DFT results

Q: What does PW91 give for bismuth iron aluminum oxide (Bi2FeAlO6) in R3, No. 146 (+3% uniaxial strain along [0001], other dimensions held) (remark: doubtful)?
A: The hole mass (harmonic mean over directions) is 4.969 m_e.

Q: What does PBE+D3(BJ) give for S1 Se1 Sn1 in P63mc, No. 186?
A: The density is 5.579 g/cm³, the mean distance to the nearest neighbour is 2.705 Å, the lattice constant a is 3.712 Å, the lattice constant c is 11.46 Å and the mean distance from the Sn site to its 6 nearest neighbours is 2.719 Å.

Q: What does PET-MAD-S 1.6 (machine-learned potential) give for ScYOsMg in F-43m?
A: The shear modulus (Hill average) is 31.73 GPa, the Young's modulus (Hill average) is 84.94 GPa, the elastic constant C11 is 145.3 GPa, the elastic constant C12 is 58.85 GPa, the elastic constant C44 is 25.74 GPa and the Poisson's ratio (Hill average) is 0.339.

Task: estimate the AM05 result for C1 Li6 Se1 in R-3m, No. 166 (remark: without LO-TO splitting).
Answer: highest zone-center phonon frequency 564 cm⁻¹

Task: estimate the MACE-MPA-0 (machine-learned potential) result for ruthenium platinum nickel germanide (Ru3PtNi3Ge4) in P3m1, No. 156 (-1.5% biaxial strain in the (0001) plane).
Answer: volume 14.1 Å³ per atom

Q: What does DFT-PBE give for corundum-type Ti2O3 in R-3c, No. 167 (on the lattice of Fe2O3) (remark: doubtful)?
A: The density of states within about 0.2 eV of the Fermi level is 0.402 states/eV per atom.

Task: estimate the DFT-PBE result for the Y-Co-Au compound Y3CoAu5 in R-3, No. 148.
Answer: net magnetic moment 0.16 μB per atom

In experiments on unstrained ZnS (F-43m), the highest zone-centre phonon is 278 cm⁻¹ (at 16 K, by Raman scattering).
Task: estimate the DFT-PBE result for 8H-ZnS in P63mc (+4.5% uniaxial strain along [0001]) (remark: without LO-TO splitting).
Answer: highest zone-center phonon frequency 308 cm⁻¹

Task: estimate the DFT-PBEsol result for Y3Sc4N7 in R-3m (R-3m order with 43% unlike pairs) (remark: without LO-TO splitting).
Answer: highest zone-center phonon frequency 603 cm⁻¹

When HgTe (F-43m) is measured, the Debye temperature is 141 K (sphalerite).
Task: estimate the DFT-PBEsol result for HgTe in F-43m.
Answer: elastic Debye temperature 137.2 K

Q: What does GFN1-xTB (tight binding) give for gallium aluminum nitride (Ga5AlN6) in Cm, No. 8?
A: The shear modulus (Hill average) is 52.08 GPa, the Young's modulus (Hill average) is 132.6 GPa, the Poisson's ratio (Hill average) is 0.273, the Vickers hardness (empirical estimate) is 7.864 GPa, the longitudinal speed of sound in a polycrystal is 5.808 km/s and the transverse speed of sound in a polycrystal is 3.244 km/s.

In the lab, B1 N1 (P63/mmc) shows a = 2.504, c = 6.66 Å and a density of 2.27 g/cm³ (h-B1 N1).
Q: What does rVV10 give for B1 N1 in P63/mmc, No. 194?
A: The lattice constant a is 2.516 Å, the density is 2.248 g/cm³, the mean distance to the nearest neighbour is 1.452 Å, the shortest distance from B to its first shell of neighbours is 1.452 Å and the longest distance from B to its first shell of neighbours is 1.452 Å.

Task: estimate the PBE+U result for sodium chromium fluoride (NaCrF3) in Cmcm, No. 63.
Answer: net magnetic moment 0.80 μB per atom

Task: estimate the LAK result for Br1 H1 Li6 S2 in C2, No. 5.
Answer: computed smallest direct gap 4.512 eV

In the lab, unstrained SiC (α, P63mc) shows a hole mass of 1 m_e (weighted average).
Task: estimate the GFN1-xTB (tight binding) result for 27R-SiC in R3m, No. 160 (+1% biaxial strain in the (0001) plane).
Answer: hole mass (harmonic mean over directions) 0.886 m_e, energy relative to the unstrained cell 3.408 meV/atom and mean in-plane stress, positive in tension 4.752 GPa

In the lab, unstrained CsPbF3 (Pm-3m) shows a volume of 21.77 Å³/atom (diffraction).
Q: What does DFT-r2SCAN give for cubic CsPbF3 (-1% biaxial strain in the (001) plane)?
A: The volume is 21.8 Å³ per atom.

Q: What does PET-OMat-S (machine-learned potential) give for spinel-type LiNiO2?
A: The highest zone-centre vibration of the computed cell is 515.1 cm⁻¹ and the energy relative to the R-3m order is -0.155 meV/atom.

Q: What does PET-OMAD-S (machine-learned potential) give for scandium indium aluminum nitride (Sc2InAlN4) in P4/mmm, No. 123?
A: The formation energy is -1.23 eV per atom.

Q: What does DFT-PBEsol give for Al1 B2 Ga1 N4 in Amm2, No. 38?
A: The mean electron effective mass is 0.50 electron masses.

Q: What does PBE+D3(BJ) give for hexagonal La2O3 in P-3m1 (remark: doubtful)?
A: The hole mass (harmonic mean over directions) is 1.971 m_e.

Task: estimate the GFN1-xTB (tight binding) result for gold silver chloride (AuAg5Cl6) in R3, No. 146.
Answer: mean electron effective mass 0.83 electron masses

Q: What does DFT (LDA) give for As1 Te1 in Fm-3m, No. 225 (+0.5% biaxial strain in the (111) plane) (remark: doubtful)?
A: The density of states within about 0.2 eV of the Fermi level is 0.530 states/eV per atom and the mean Fermi velocity is 14.84 10⁵ m/s.

Task: estimate the DFT-PBE result for Se in Pm-3m, No. 221.
Answer: density of states within about 0.2 eV of the Fermi level 0.498 states/eV per atom and mean Fermi velocity 15.79 10⁵ m/s

Task: estimate the DFT-PBEsol result for tungsten tin carbide (W3SnC) in Pm-3m, No. 221 (on the lattice of Mn3SnC).
Answer: density of states within about 0.2 eV of the Fermi level 0.427 states/eV per atom